In experiments on bulk BP (F-43m), the band gap is 2.0 eV (298 K). According to revPBE, the (110) facet of zincblende BP [F4̄3m] (film 11.2 angstroms in thickness) has a calculated band gap of 0.27 eV.

According to HSE06@PBE, trigonal Al₂InP₂As [P3m1] has a calculated band gap of 2.05 eV.

Experimentally, bulk AlAs (F-43m) has a band gap of 2.16 eV. According to HSE06@PBE, the (110) facet of AlAs (film 12.2 angstroms in thickness) has a calculated band gap of 1.72 eV.

As measured, TiO2 (P42/mnm) has a band gap of 3.1 eV (rutile, bulk). At the DFT-HSE06 level, rutile TiO₂ shows a calculated band gap of 3.40 eV.

According to r²SCAN0, monoclinic Al₂InSc₃N₆ [C2/m] has a calculated band gap of 3.53 eV.

According to r²SCAN+D4, a two-dimensional crystal of orthorhombic Cu₂SO₄ [Fddd] (2-layer slab) has a calculated band gap of 1.93 eV.

At the r²SCAN+rVV10 level, a sheet of Hf4SeS3Te4 [P3m1] (2 layers) shows a calculated band gap of 0.00 eV.

At the HSE06@PBE level, orthorhombic ZnGaAlO₄ [Imma] shows a calculated band gap of 5.09 eV.

According to optB86b-vdW, the (112̄0) facet of rhombohedral NbTaC₂ [R3̄m] (film 9.5 angstroms in thickness) has a calculated band gap of 0.00 eV.

At the DFT-PBEsol level, cubic Li₄Br₃Cl [Pm3̄m] shows a calculated band gap of 5.26 eV.

At the PBE+D3(BJ) level, a sheet of HfSn3S4Se4 [Pm] (1 layer) shows a calculated band gap of 0.29 eV.

At the PBE+D3(BJ) level, Pt4TeSSe6 [Pm] shows a calculated band gap of 0.00 eV.

According to DFT-PBEsol, the (010) facet of orthorhombic TiGeO₄ [Cmmm] (film 9.6 angstroms in thickness) has a calculated band gap of 0.77 eV.

In experiments on bulk GaP0.5As0.5 (alloy, F-43m), the band gap is 2.05 eV. At the DFT-PBEsol level, the (010) facet of monoclinic Ga₂AsP [Cm] (film 5.9 angstroms in thickness) shows a calculated band gap of 0.89 eV.

In the lab, Si (Fd-3m) shows a band gap of 1.12 eV (diamond cubic, 300 K, absorptance spectroscopy with Tauc analysis). At the RPBE level, Si shows a calculated band gap of 0.71 eV.

According to DFT-PBE, orthorhombic Al₄CuAg [Cmme] has a calculated band gap of 0.00 eV.